Crystal  Symmetry  Case  Theory  Remark  Result  experiment
Al4AsPS3  P-6m2  -  PBE  -  volume 20 Å3/atom  -
As2Se3  C2/m  -  PBE+D3(BJ)  -  formation energy -0.1 eV per atom  As2Se3 (phase not stated): formation enthalpy -102.51 kJ/mol (single crystal, 298.15 K)
ordered NaTa0.5Nb0.5O3  R3  neutral V(Nb) center, calculated in a cell of 40 atoms  PBE  -  mean outward relaxation of the nearest neighbours around the defect 0.216 Å; largest atomic shift in the host crystal 0.303 Å  -
MoSi2-type CuHf2  -  -  PBE  -  lattice parameter a 3.179 Å; lattice constant c 11.17 Å  a = 3.17, c = 11.133 Å (MoSi2 type)
CdPbSSe  R3m  neutral V(Se) center, calculated in a cell of 28 atoms  PBE  -  mean outward relaxation of the nearest neighbours around the defect -0.077 Å; largest atomic shift in the host crystal 0.360 Å  -
CdSe  -  thin film exposing the (10-10) face, ~11 Å thick, outermost Se replaced by S  PBE  -  electron affinity χ 4.6 eV  -
AsGa2N  P3m1  (11-20) facet, d_slab = 3.6 Å  PET-OMAD-S (machine-learned potential)  -  specific surface energy 0.2 J m-2  -
Al4Sr  I4/mmm  neutral V(Al) center (4-fold site), calculated in a cell of 25 atoms  AM05  -  mean density of states in a window of roughly ±0.4 eV centred on EF 0.327 states/eV per atom  -
Hf2TiCN2  P3m1  -  SevenNet-0 (machine-learned potential)  -  volume 11 Å3/atom  -
SrAg4AsSb  R3m  -  PBEsol  -  lattice parameter a 4.594 Å; lattice constant c 24.48 Å  -
NbS4Se4W3  Cm  -  GFN1-xTB (tight binding)  -  volume 18 Å3/atom  -
Ge-IV  -  (110) facet, 9.8 Å layer with hydrogen surface passivation  PBEsol  -  excess energy per unit surface area vs. the bulk and free H2 molecules 0.427 J m-2  -
AsLiMnO4  I-4  -  PET-OMat-S (machine-learned potential)  -  single-crystal elastic constant C44 26.39 GPa; νH 0.346; isotropic aggregate VP 4.657 km/s; isotropic aggregate VS 2.260 km/s; Debye temperature from elastic constants 311.9 K  -
CrSi  P213  (001) facet, d_slab = 4.5 Å  r2SCAN  doubtful: it includes the strain energy of another functional's geometry  specific surface energy 1.9 J m-2  -
AlClO  Pmmn  2D sheet, layer count 1  HSE06@PBE  -  electron affinity χ 1.4 eV  -
CNb  F-43m  (110) facet, d_slab = 8.5 Å  PBEsol  -  mean density of states in a window of roughly ±0.2 eV centred on EF 0.435 states/eV per atom  -
ordered W0.5Mo0.5Si2  P21/m  neutral V(Si) center (next to 3 Mo, 5 Si and 2 W), 24-atom cell, chemical potentials of the pure elements  PBE  doubtful: it includes the strain energy of another functional's geometry  defect formation enthalpy ΔHf 2.8 eV  -
HfZrSiGeO8  I-4m2  -  PBE  -  mh* (harmonic average over directions) 2.829 m_0; formation energy referenced to the I-4m2 phases of HfZrSi2O8 and HfZrGe2O8 6.328 meV/atom  -
AsIMg2  R3m  (11-20) facet, d_slab = 11.2 Å  PBE  -  calculated min. direct gap 1.265 eV  -
IrO2  -  thin film exposing the (100) face, ~9 Å thick, outermost O replaced by Se  PBEsol  -  mean density of states in a window of roughly ±0.2 eV centred on EF 0.641 states/eV per atom  -
O4SiTi  P2  -  MACE-MPA-0 (machine-learned potential)  -  volume 16 Å3/atom  -
chalcopyrite MgSiAs2  I-42d  (110) surface, 8.4 Å film  HSEsol  -  calculated min. direct gap 1.510 eV  bulk MgSiAs2 (I-42d): band gap 1.83 eV
GaN3ScY  P3m1  Zn(Ga) center, 1 out of 4  PBE  doubtful: the moment doesn't fit the electron count, so bands are partly filled on this k-mesh  calculated widest gap in the density of states around EF 0.850 eV; calculated occupied-unoccupied gap 0.000 eV  -
Li2ScInO4  I-4m2  (100) surface, 10.6 Å film  r2SCAN  -  IP 5.4 eV  -